Calculated properties

YAg4In intermetallic (space group Cmmm, orthorhombic) by r2SCAN -> ρ_calc 8.415 g cm⁻³, mean nearest-neighbour (NN) spacing 2.856 Å, a 5.516 Å, b-axis length 9.655 Å, lattice constant c 4.708 Å, d_avg (Ag site to first-shell neighbours) 2.916 Å
C2H3AuClN (space group P21/m, monoclinic) by TASK -> E_onset (α = 10 μm⁻¹) 4.745 eV, spectral reflectance at 589 nm 8.883 %, index of refraction at 589 nm 1.849, extinction coefficient κ (λ = 589 nm) 0.000, index of refraction at 193 nm 1.723, extinction coefficient κ (λ = 193 nm) 0.915
FePtNi4 (space group C2/m) by PBEsol+DMFT -> theoretical band gap 0.0 eV
W4TaZrNb2Si4 (space group Amm2, orthorhombic) by PET-MAD-S 1.6 (machine-learned potential) -> Voigt–Reuss–Hill shear modulus 121.0 GPa, VRH-averaged elastic modulus E 303.9 GPa, VRH Poisson's ratio 0.256, longitudinal wave velocity of the polycrystalline aggregate 5.599 km/s, isotropic aggregate VS 3.208 km/s, elastic Debye temperature θD 426.8 K
InTaO4 (indium tantalum oxide) (space group Cmcm, orthorhombic) by HSE06 -> average electron effective mass 0.58 m_0
MgTaRuAu (space group F-43m) by HSE06 -> density of states N(E) averaged over approximately EF ± 0.2 eV 0.515 states/eV per atom, average vF 5.263 10⁵ m/s
Mg2Ge (magnesium germanide) (space group Pnma, orthorhombic), -0.8% biaxial strain parallel to (001) by CHGNet 0.3.0 (machine-learned potential) -> atomic volume 20 A^3/atom
Mo3HfSe2Te6 (space group P3m1, trigonal), +2.4% strain applied along the [0001] axis by PBEsol -> theoretical band gap 0.0 eV
Ga3Se2S (space group P3m1, trigonal), at a pressure of 8 GPa by HSE06+D3 -> theoretical band gap 1.4 eV
AlIn5P3Sb3 (space group P3m1, trigonal) by AM05 -> theoretical band gap 0.0 eV
C2H18CdN2O12S2 (space group P-1, triclinic), at a pressure of 1 GPa by r2SCAN+rVV10+SOC -> atomic volume 9 A^3/atom; vs experiment: C2H18CdN2O12S2 (P-1) at ambient pressure: volume = 9.09 Å³/atom (293 K, diffraction)
YLuLa2O6 (yttrium lutetium lanthanum oxide) (space group P-3m1, trigonal) by PBE0-1/3 -> theoretical minimum direct energy gap 5.128 eV, median optical transition energy E_med 11.46 eV
Fe4PdMn4 intermetallic (space group I4/mmm, tetragonal) by r2SCAN -> net magnetic moment μ 3.0 μB per atom
Al5N3PBi (space group R3m, rhombohedral) by r2SCAN -> atomic volume 16 A^3/atom
Rb2LaBiS4 (rubidium lanthanum bismuth sulfide) (space group P2/m, monoclinic), at a pressure of 2 GPa by sX-LDA -> theoretical band gap 2.3 eV
Y2BiTe (yttrium bismuth telluride) (space group Imma, orthorhombic) by WC -> density of states N(E) averaged over approximately EF ± 0.4 eV 0.419 states/eV per atom
Mg2SbAs3 (space group Cmc21), at 1 GPa by HSE06 -> a 12.79 Å, b-axis length 7.330 Å, lattice constant c 6.908 Å, ρ_calc 4.051 g cm⁻³, mean nearest-neighbour (NN) spacing 2.563 Å, smallest first-neighbour distance of antimony 2.530 Å
In6S2Se2Te5 (space group C2/m, monoclinic) by r2SCAN+D3(BJ) -> d_avg (In site to first-shell neighbours) 2.887 Å
C7H3F2P (space group P21/m, monoclinic) by rVV10 -> atomic volume 13 A^3/atom
TaGe2 (space group P4/nmm) by HSE06 -> density of states N(E) averaged over approximately EF ± 0.2 eV 0.303 states/eV per atom, Voigt–Reuss–Hill shear modulus 113.4 GPa, VRH-averaged elastic modulus E 275.7 GPa, energy difference ΔE with respect to the P6222 phase 95.69 meV/atom, VRH Poisson's ratio 0.216, longitudinal wave velocity of the polycrystalline aggregate 5.399 km/s
D03-ordered AlFe3, -0.75% strain applied along the [110] axis by PBEsol+DMFT -> largest long-lived d-shell local moment in the paramagnetic state 2.192 μ_B, largest unscreened (instantaneous) d-shell local moment 2.526 μ_B
AuSe (space group I4/m) by HSE06 -> theoretical band gap 0.0 eV; vs experiment: AuSe (α, C2/m): band gap = 0.6 eV (bulk)
Ag2B2SSe3 (space group P1), P1 order with 50% unlike pairs by PBEsol -> average electron effective mass 0.35 m_0
ZrCo7 (space group Fm-3m), on the lattice of ZrIr7 by OFR2 -> net magnetic moment μ 1.3 μB per atom
LiNbO2 (lithium niobium oxide) (space group P63/mmc, hexagonal) by PBEsol+DMFT -> largest long-lived d-shell local moment in the paramagnetic state 0.046 μ_B, largest unscreened (instantaneous) d-shell local moment 1.510 μ_B
Mo3Cu intermetallic (space group Pm-3n, cubic) by PBEsol -> atomic volume 14 A^3/atom
AgPt7 intermetallic (space group R-3m, rhombohedral) by mBEEF -> density of states N(E) averaged over approximately EF ± 0.2 eV 1.504 states/eV per atom
Ru6CoSi7 (space group P4/mmm) by HSE06 -> atomic volume 12 A^3/atom
Cr4SnS8 (space group F-43m), spins parallel by PBEsol+SOC -> net magnetic moment μ 0.9 μB per atom
Na2SeO4 (space group Cmcm), +1.5% uniaxial strain along [010], other dimensions held by LDA -> average electron effective mass 0.52 m_0
TaNbB3 (space group Amm2), +1% uniaxial strain along [010] by PBEsol -> atomic volume 10 A^3/atom
FeCaSrGeO6 (space group F-43m, cubic) by r2SCAN -> spectral reflectance at 589 nm 29.22 %, index of refraction at 589 nm 2.561, extinction coefficient κ (λ = 589 nm) 1.339, index of refraction at 193 nm 1.898, extinction coefficient κ (λ = 193 nm) 0.553